First-principles data

At the r2SCAN level, barium strontium zirconium oxide (BaSrZr₂O₆) (P4/mmm) shows a V/N of 14.6 Å³/atom.

According to LDA, MoSeTe (P63mc) (at 8 GPa) has a V/N of 19.8 Å³/atom.

According to PET-OMat-S (machine-learned potential), Sn₂Si₄C₅Ge (P3m1) (ε_biax = +1.5% in the (0001) plane) has a V/N of 14.3 Å³/atom.

In experiments on SiO2 (P41212), the volume is 14.36 Å³/atom (301 K, diffraction). According to MACE-MPA-0+D3(BJ) (machine-learned potential), α-cristobalite SiO2 (P41212) has a V/N of 14.0 Å³/atom.

Experiment gives Li8SiO6 (P63cm) a volume of 9.03 Å³/atom (diffraction). According to MACE-MPA-0+D3(BJ) (machine-learned potential), Li₈SiO₆ (P6₃cm) has a V/N of 8.9 Å³/atom.

When GeO2 (P42/mnm) is measured, the volume is 9.20 Å³/atom (diffraction). At the PBE level, GeO₂ (C2) shows a V/N of 20.1 Å³/atom.

According to GFN1-xTB (tight binding), SbB₄As₅ (R3m) has a V/N of 14.8 Å³/atom.

At the SevenNet-l3i5 (machine-learned potential) level, Bi4PO4I (C2/m) (-1% biaxial strain in the (010) plane) shows a V/N of 20.2 Å³/atom.